First-principles data

Q: What does PET-OMAD-S (machine-learned potential) give for cubic InRhPdZn intermetallic in F-43m (remark: without LO-TO splitting)?
A: The highest Γ-point phonon frequency is 193 cm^-1.

Task: estimate the HSE result for orthorhombic Mg4STe3 in Amm2 (remark: without LO-TO splitting).
Answer: highest Γ-point phonon frequency 304 cm^-1

Task: estimate the GGA-PBEsol result for InAl2B2As5 in R3m (+3.38% shear strain between [11-20] and [0001]) (remark: without LO-TO splitting).
Answer: highest Γ-point phonon frequency 611 cm^-1

Q: What does PET-OMat-S (machine-learned potential) give for hexagonal Ti6CN5 in P-6m2 (remark: without LO-TO splitting)?
A: The highest Γ-point phonon frequency is 658 cm^-1.

Task: estimate the r²SCAN result for rhombohedral cesium rubidium bismuth fluoride (CsRb2BiF6) in R3 (remark: without LO-TO splitting).
Answer: highest Γ-point phonon frequency 427 cm^-1

Q: What does PET-OMat-S (machine-learned potential) give for Rh2O3(II)-type In2O3 (-1.5% (010) biaxial strain) (remark: without LO-TO splitting)?
A: The highest Γ-point phonon frequency is 595 cm^-1.
Experiment gives In2O3 (Ia-3) a highest zone-centre phonon of 636 cm⁻¹ (at 10 K, by Raman spectroscopy, on a single crystal).

Q: What does PET-MAD-S 1.6 (machine-learned potential) give for rhombohedral AgSr2O2Br in R-3m (remark: without LO-TO splitting)?
A: The highest Γ-point phonon frequency is 537 cm^-1.

Task: estimate the r²SCAN result for Fr2RhF5 in P4/mmm (remark: without LO-TO splitting).
Answer: highest Γ-point phonon frequency 510 cm^-1